Compound  Space group  Case  Theory  Remark  Result  observed
ordered CdS0.2Se0.8  Cm  indium at the cadmium position (site 2 of 5), 1 in 15  DFT-PBEsol  -  lattice constant a 7.424 Å; lattice constant b 4.287 Å; lattice constant c 17.67 Å; mean distance from the doped site to its 4 nearest neighbours 2.656 Å; change in volume per atom 1.165 %  -
NbSe2 (niobium diselenide)  P6_3/mmc  -  PBE+D3(BJ)  -  energy of formation -0.86 eV/atom  -
cubic double perovskite barium yttrium tantalate  -  (110)-oriented surface, 6.0 Å film  DFT-PBEsol  -  surface energy 1.31 J/m2  -
MgIn2Se4 (magnesium indium selenide)  R-3m  silver at the magnesium position, 1 in 4  r²SCAN+rVV10  doubtful: the moment doesn't fit the electron count, so bands are partly filled on this k-mesh  net spin moment of the cell 0.778 μB; largest spin moment on one atom 0.143 μB  -
YAlO3  Pnma  -  HSE06@PBE  -  calculated smallest direct gap 7.711 eV  -
ScInN2  -  (11-20) film, about 7 Å thick  PW91  -  electron affinity 3.26 eV  -
ZnO (zinc oxide)  -  (10-10)-oriented surface, 5.6 Å film  DFT-PBEsol  -  ionization energy 5.89 eV  ionisation energy 7.82 eV ((10-10) face)
NbInP2Br2  Pm  -  PBE+D3(BJ)  -  volume 24.7 Å³/atom  -
NiVF  R3m  (11-20)-oriented surface, 6.6 Å film  DFT (LDA)  -  work function 4.27 eV  -
wurtzite boron phosphide  -  -  SCAN  -  calculated smallest direct gap 3.089 eV  BP (F-43m): smallest direct gap 4.25 eV (film, photo- and electroreflectance)
RbGeCl3 (rubidium germanium chloride)  P2_1/m  (100)-oriented surface, 10.9 Å film  DFT-PBEsol  -  electron affinity 2.18 eV  -
RuTeSe  P2_13  -  DFT-PBEsol  -  calculated band gap 0.20 eV  -
Pt2HfSe2S3Te  Cm  -  optB88-vdW  -  volume 23.2 Å³/atom  -
Si3Ge  Cc  (010) surface, 13.5 Å film, hydrogen-capped  DFT-PBE  -  distance between the film's outermost nuclei other than H 11.39 Å; shortest distance between two atoms other than H 2.320 Å  -
ZnSiN2 (zinc silicon nitride)  R3m  gallium at the silicon position, 1 in 7  DFT-HSE06  doubtful  net spin moment of the cell 0.000 μB; largest spin moment on one atom 0.000 μB  -
Mg3Zn3S2Se3Te  Pm  -  DFT-r2SCAN  -  mean distance from Zn to its 4 nearest neighbours 2.468 Å; mean distance from Mg to its 4 nearest neighbours 2.555 Å  -
CdP2 (cadmium diphosphide)  I4_122  -  DFT-PBEsol  -  calculated widest gap near the Fermi level 0.672 eV; calculated gap between filled and empty levels 0.672 eV  CdP2 (phase not stated): band gap 1.93 eV (approximate)
ordered Mg0.5Zn0.5Cl2  P-4m2  selenium at the chlorine position (next to 2 Zn), 3.12% Se  rev-vdW-DF2  -  calculated widest gap near the Fermi level 2.443 eV; calculated gap between filled and empty levels 0.952 eV  -
Hg3SSeBr2  C2  -  MACE-MPA-0 (machine-learned potential)  -  bulk modulus 25 GPa  -
PdCuNiCo  Pmm2  -  DFT-PBE  -  volume 12.4 Å³/atom  -
3R-molybdenum ditelluride  R3m  2D sheet, 3 layers  rev-vdW-DF2  doubtful  electron affinity 4.05 eV  MoTe2 (P63/mmc): electron affinity 4.14 eV (film, 5.6 nm, UPS valence edge combined with the Tauc gap)
Hg9Zn9P2S16  Cm  middle pair  DFT-r2SCAN  -  shortest distance between the two P atoms 4.281 Å  -
alpha-quartz SiO2  P3121  (0001) surface, 5.5 Å film  DFT-PBEsol  -  calculated smallest direct gap 3.582 eV  bulk SiO2 (P42/mnm): optical gap 8.75 eV (single crystal, 290 K, optical absorption threshold)
α-iron  -  (001)-oriented surface, 9.9 Å film  DFT-r2SCAN  -  net moment 2.79 μB/atom  -
TiSi (titanium monosilicide)  Cmmm  scandium at the titanium position, 1 in 16  revPBE  -  density of states within about 0.4 eV of the Fermi level 0.615 states/eV per atom  -
Al5Ta3  P4/mmm  silicon at the aluminum position (next to 8 Al and 4 Ta), 20% Si  DFT-r2SCAN  -  lattice constant a 3.909 Å; lattice constant c 8.321 Å; mean distance from the doped site to its 12 nearest neighbours 2.819 Å; change in volume per atom -1.514 %  -
Co6Pd  C2/m  -  DFT-PBEsol  -  shortest distance between two atoms 2.395 Å  -
VTiO4  I-4m2  (100)-oriented surface, 5.6 Å film  DFT-PBE  doubtful: it includes the strain energy of another functional's geometry  surface energy 0.56 J/m2  -
B2Te5  I4/m  neutral copper interstitial, 28-atom cell  DFT-PBEsol  -  calculated widest gap near the Fermi level 0.292 eV; calculated gap between filled and empty levels 0.000 eV  -
HfWC  P3m1  -  DFT-PBEsol  -  elastic constant C13 144.6 GPa; elastic constant C33 474.8 GPa; elastic constant C44 105.4 GPa; Poisson's ratio (Hill average) 0.300; longitudinal speed of sound in a polycrystal 5.199 km/s; transverse speed of sound in a polycrystal 2.778 km/s  -
GaAlP2  -  (11-20) film, about 8 Å thick ({110} on the underlying cubic axes)  DFT-PBEsol  -  lattice constant a 6.681 Å; lattice constant b 6.681 Å; mean distance to the nearest neighbour 2.332 Å; height between the outermost atoms 6.239 Å  -
2H-silicon carbide  P6_3mc  (10-10)-oriented surface, 5.3 Å film, hydrogen-capped  PBE0@PBE  -  ionization energy 6.06 eV  -